| compound | space group | case | functional | result | measured |
|---|---|---|---|---|---|
| magnesium mercury zinc telluride (MgHg2ZnTe4) | Pmm2, #25 | - | PBEsol | computed min. direct gap 0.320 eV | - |
| Ca2CdPBi | Cmc2_1, #36 | -2.25% uniaxial strain along [100] | r²SCANh | computed min. direct gap 0.842 eV | - |
| In3Al3P2Sb3As | P1, #1 | - | PBEsol | computed min. direct gap 0.425 eV | - |
| tantalum oxide (Ta2O5) | C2/m, #12 | +3% shear strain between [001] and [010] | HSE06 | computed min. direct gap 4.861 eV; median photon energy of the optical transitions 9.634 eV; energy relative to the unstrained structure 1.196 meV atom⁻¹; τ_shear 0.704 GPa | unstrained Ta2O5 (Amm2): band gap = 4.0 eV (powder, diffuse reflectance) |
| rubidium potassium silver antimonide (Rb2KAg3Sb2) | R-3m, #166 | +2% biaxial strain in the (10-10) plane, other dimensions held | evGW@r²SCAN | computed min. direct gap 2.183 eV | - |
| Ga4Al2P3As3 | Pm, #6 | - | HSE06@PBE | computed min. direct gap 2.031 eV | - |
| VNbO5 | P4/nmm | -0.75% uniaxial strain along [100] | optB88-vdW | computed min. direct gap 1.291 eV | - |
| Ba3V2O8 | R-3m | -2% biaxial strain in the (0001) plane | evGW@r²SCAN | computed min. direct gap 7.411 eV | unstrained Ba3V2O8 (R-3m): band gap = 3.8 eV (powder, diffuse reflectance) |
| palladium tin selenide (PdSnSe3) | C2/m, #12 | - | HSE06 | computed min. direct gap 1.755 eV | - |
| SnC2N2Se2 | P-1, #2 | at 3 GPa | GW (G0W0@r²SCAN) | computed min. direct gap 3.272 eV | - |
| InGa5AsSb5 | P3m1, #156 | +1.2% uniaxial strain along [0001] | PBEsol0 | computed min. direct gap 1.081 eV | - |
| gold bromide (AuBr3) | P2_1/c, #14 | on the lattice of AuCl3 | GW (G0W0@r²SCAN) | computed min. direct gap 1.430 eV | - |